r2SCAN+rVV10 gives GeAsTe₃ [P3̄1m, No. 162] (remark: without LO-TO splitting) a highest Γ-point phonon frequency of 300 cm-1. r2SCAN+rVV10 gives Ba4P2Se [I41/amd] (remark: has imaginary modes; without LO-TO splitting) a highest Γ-point phonon frequency of 253 cm-1. r2SCAN+rVV10 gives Hg₃CdS₄ [I4̄2m, No. 121] (remark: without LO-TO splitting) a highest Γ-point phonon frequency of 285 cm-1. DFT-r2SCAN predicts that Sm₂Ti₂O₅S₂ [I4/mmm, No. 139] (remark: without LO-TO splitting) has a highest Γ-point phonon frequency of 885 cm-1. DFT-r2SCAN gives Ba(ClO3)2 [Fdd2] (remark: without LO-TO splitting) a highest Γ-point phonon frequency of 1030 cm-1. DFT-r2SCAN gives Na₂MgAlF₇ weberite (remark: without LO-TO splitting) a highest Γ-point phonon frequency of 656 cm-1. DFT-r2SCAN predicts that Ga₃AlN₄ [P4̄3m, No. 215] (remark: without LO-TO splitting) has a highest Γ-point phonon frequency of 712 cm-1. When Ni(OH)2 (P-3m1) is measured, the highest zone-centre phonon is 3639 cm⁻¹ (powder, 295 K, infrared absorption). r2SCAN+U+rVV10 gives Ni(OH)2 [P-3m1] (remark: without LO-TO splitting) a highest Γ-point phonon frequency of 3766 cm-1.